| formula | space group | case | theory | result | experimental value |
|---|---|---|---|---|---|
| monoclinic scandium niobate (ScNbO4) | C2/m | (100) surface plane, 12.3-Å-thick slab | HSE06 | calculated smallest valence-to-conduction band gap at the same k-point 5.011 eV | bulk ScNbO4 (monoclinic wolframite-type, P2/c): band gap = 4.8 eV (powder, UV-vis diffuse reflectance) |
| tetragonal Ir3MoTi4(100) slab | I4/mmm | 8.8-Å-thick slab | r²SCAN+SOC | electronic density of states near the Fermi level (within about 0.2 eV) 0.632 states/eV per atom | - |